First-principles data

When unstrained ZrTiO4 (alloy, Pbcn) is measured, the band gap is 3.65 eV (diffuse reflectance at room temperature). Within DFT (PBE), ZrTiO4 (P2/c) (+1% biaxial strain in the (010) plane) is found to have a computed E$_g$^dir of 2.849 eV.
ScRuP (P$\bar{6}$2m) (under biaxial strain of -1% in the (0001) plane) was studied in DFT (PBE), where its atomic volume equals 14.9 Å^3/atom.
BaSrPt2As2 (P-3m1) (-2% uniaxial strain along [11-20]) was studied in PET-OMAD-S (machine-learned potential), where its atomic volume equals 24.2 Å^3/atom.
Measurements on Ga0.75Al0.25As (alloy, F-43m) find a band gap of 1.81 eV (film, 300 K, direct, reflectivity). Within GW (G0W0 from PBEsol), ordered Ga$_{0.75}$Al$_{0.25}$As (Pm) is found to have a computed E$_g$ of 1.04 eV.
Within HSE06@PBE, a sheet of BiSb3S6 is found to have a computed E$_g$ of 1.47 eV.
Within DFT (PBE), a sheet of WMoS2Te2 (+2% biaxial strain in its plane) (remark: doubtful) is found to have an electron affinity of 4.99 eV.
In experiments on SrZrO3 (Pnma), the volume is 13.79 Å³/atom (diffraction). strontium zirconium trioxide (Imma) was studied in PET-OMat-S (machine-learned potential), where its atomic volume equals 14.2 Å^3/atom.
ordered ZnS$_{0.25}$Se$_{0.25}$Te$_{0.5}$ (R3m) was studied in DFT (PBE), where its electron band mass equals 0.09 m_0.
Experimentally, Ta2O5 (Pmmm) at ambient pressure has a volume of 12.73 Å³/atom (diffraction). ditantalum pentoxide (I4/mmm) (external pressure of 5 GPa) was studied in DFT (PBEsol), where its atomic volume equals 18.3 Å^3/atom.
Experiment gives InS (Pnnm) a volume of 23.29 Å³/atom (diffraction). indium(II) sulfide (C2/m) was studied in PBE+D3(BJ), where its atomic volume equals 22.9 Å^3/atom.
Within DFT (PBE), CaMgCuS$_3$ (P$\bar{6}$) (uniaxial strain ε = +2% along [0001]) is found to have an atomic volume of 21.3 Å^3/atom.
Measurements on WSe2 (P63/mmc) find a smallest direct gap of 1.69 eV (as the energy of the A exciton, extrapolated to 0 K, by reflectance contrast spectroscopy, on a flake 20 nm thick). Within r2SCAN+rVV10, 2H-tungsten(IV) selenide (under biaxial strain of -4.5% in the (0001) plane) is found to have a computed E$_g$^dir of 1.805 eV.